Computed values

Crystal, Symmetry, Case, Method, Remark, Result, observed
Ca1 O6 Sr1 Ti2, "P4/mmm, no. 123", -, PBE, doubtful, hole mass (harmonic mean over directions) 1.131 m_e, -
rhombohedral KNbO3, "R3m, no. 160", biaxially strained by +2% in the (0001) plane, CHGNet 0.3.0 (machine-learned potential), -, volume 14.1 Å³/atom, unstrained KNbO3 (P4mm): volume = 12.98 Å³/atom (diffraction)